Computed values

- orthorhombic molybdenum(VI) oxide (MoO3) in Cmcm, orthorhombic: rev-vdW-DF2 V/N 13 Å3/atom; vs experiment: MoO3 (Pnma): volume = 12.69 Å³/atom (diffraction)